löllingite-type ruthenium diarsenide, -1.5% uniaxial strain along [010] by PBEsol -> maximum first-shell Ru–neighbour separation r_max 2.465 Å, average lateral strain 0.295 %
Mo4S4SeTe3 [Cm, no. 8], -1.6% biaxial strain in the (100) plane by PBE+D3(BJ) (remark: doubtful: the gap is so narrow that the bands may be inverted) -> CBM effective mass 0.53 m_e
NaLiHg [P-6m2, no. 187] by RPBE -> calculated VBM–CBM gap 0.00 eV
CdHg3Zn2S6 [P3m1] by PBE (remark: doubtful: the gap is so narrow that the bands may be inverted) -> mh* (harmonic average over directions) 0.120 m_e
FeCo3PtNi3 [P-4m2] by PBEsol -> D(E) averaged from about 0.2 eV below to about 0.2 eV above EF 1.025 states/eV per atom, spin polarization near the Fermi level -62.08 %, maximum spin magnetic moment on a single atom 2.667 μB
Tl [P63/mmc] by revPBE -> Debye temperature derived from elastic moduli 70.95 K [measured: Debye temperature 96 K (moderate-temperature value)]
MgMnO2 [Cm, no. 8] by PBE -> average nearest-neighbor distance at the 4-coordinate Mn site 2.044 Å
ReBiO4 [Cmcm, no. 63], -3% uniaxial strain along [001] by LDA -> atomic volume 12.9 Å³/atom [measured: unstrained ReBiO4 (Cmcm): volume 13.20 Å³/atom (diffraction)]
In2GaSb2Bi [Imm2] by PBEsol (remark: doubtful) -> modulus of rigidity (Hill average) 19.98 GPa, E_VRH 51.78 GPa, isotropic Poisson ratio (VRH) 0.296, polycrystalline longitudinal sound velocity 3.338 km/s, polycrystalline shear wave velocity 1.798 km/s, Debye temperature derived from elastic moduli 185.1 K
PrBiTe2Cl2 [P4mm, no. 99], +1% uniaxial strain along [110] by r2SCAN -> maximum spin magnetic moment on a single atom 1.888 μB
Co2SiO5 [Cmc21, no. 36] by PBE+U -> heat of formation -1.89 eV per atom
ordered PbSe0.6Te0.4 [C2/m, no. 12], -2.4% biaxial strain in the (0001) plane, other dimensions held by PET-OMat-S (machine-learned potential) -> strain energy 11.07 meV atom⁻¹, average in-plane stress (σxx + σyy)/2 (tensile > 0) -2.381 GPa
hcp lithium by MACE-MPA-0 (machine-learned potential) -> energy relative to bcc 1.40 meV atom⁻¹
Ta3AlC2 [P63/mmc, no. 194], -2.25% biaxial strain in the (0001) plane by LAK -> calculated VBM–CBM gap 0.00 eV
Al4P2AsSb [Cm], -3% uniaxial strain along [010] by PBE0@PBE -> calculated smallest direct gap 1.878 eV
Sc2Sb2Se3Te3 [Cm], at 4.5 GPa by PBE+D3(BJ) (remark: doubtful) -> CBM effective mass 0.74 m_e
WMo3 [P2/m], +1.5% uniaxial strain along [100] by PBEsol -> calculated VBM–CBM gap 0.00 eV
silver aluminate (AgAlO2) [P4/mmm, no. 123] by PBE+D3(BJ) (remark: doubtful) -> D(E) averaged from about 0.2 eV below to about 0.2 eV above EF 0.135 states/eV per atom
Cd2AsCl [P3m1, no. 156], +1% biaxial strain in the (0001) plane by PBE -> perpendicular strain ε⊥ along the (0001) normal -0.957 %
Ni2OF2 [P42/nmc, no. 137] by r2SCAN -> maximum spin magnetic moment on a single atom 1.660 μB
CoPt2Ni [Cmmm, no. 65], -0.75% biaxial strain in the (100) plane by PBEsol (remark: not the ground state) -> calculated VBM–CBM gap 0.00 eV
In2Ga2PAs3 [R3m] by PBEsol -> heat of formation -0.24 eV per atom
scandium tantalate (ScTaO4) [Cmc21, no. 36], at 5 GPa by MACE-MPA-0 (machine-learned potential) -> atomic volume 12.5 Å³/atom
ordered AlSe0.5S0.5 [R3m, no. 160] by PBE+D3(BJ) -> CBM effective mass 0.46 m_e
In5ScN6 [P31m, no. 157], on the lattice of In5AlN6 by r2SCAN -> mean distance to the closest neighbouring atom 2.100 Å, average nearest-neighbor distance at the 4-coordinate Sc site 2.070 Å
PtPdFe2 [C2/m] by PBEsol -> calculated VBM–CBM gap 0.00 eV
SrCrIn4 [Cmcm] by PBE -> maximum spin magnetic moment on a single atom 3.520 μB
NbW [Cmmm, no. 65] by PBE (remark: without LO-TO splitting) -> highest phonon wavenumber at q = 0 (without LO–TO splitting) 225 1/cm
Si3P4 [P63/m], at 2 GPa by PBE -> length of lattice vector a 9.711 Å, cell length c 3.658 Å, density 2.314 g/cm³, mean distance to the closest neighbouring atom 2.243 Å, shortest center-to-vertex distance in the P coordination polyhedron 2.241 Å, maximum first-shell P–neighbour separation r_max 2.251 Å
GaLu3O6 [R3, no. 146] by SevenNet-l3i5 (machine-learned potential) -> heat of formation -3.16 eV per atom
LiZnF3 [Cmcm, no. 63], at 16 GPa by PBE -> atomic volume 9.1 Å³/atom
Sc2GaAlO6 [Cm, no. 8] by PBE -> atomic volume 11.4 Å³/atom